1. antifluorite Rh2As: r²SCAN volume 15 Å³ per atom
2. Pb2LaF7 in Imm2: r²SCAN volume 16 Å³ per atom
3. RuAl3Si2 in No. 108: r²SCAN volume 15 Å³ per atom
4. orthorhombic inverse perovskite Ca3SiO in No. 62: r2SCAN+rVV10 volume 21 Å³ per atom [experimental value: volume = 20.98 Å³/atom (diffraction)]
5. ThHf2Sb in No. 63: r²SCAN volume 26 Å³ per atom
6. α-WB in No. 141: r²SCAN volume 10 Å³ per atom [experimental value: volume = 10.27 Å³/atom (diffraction)]
7. TiNb3Cu2 in No. 99: r²SCAN volume 16 Å³ per atom
8. Cs3NbF8 in No. 121: r²SCAN volume 19 Å³ per atom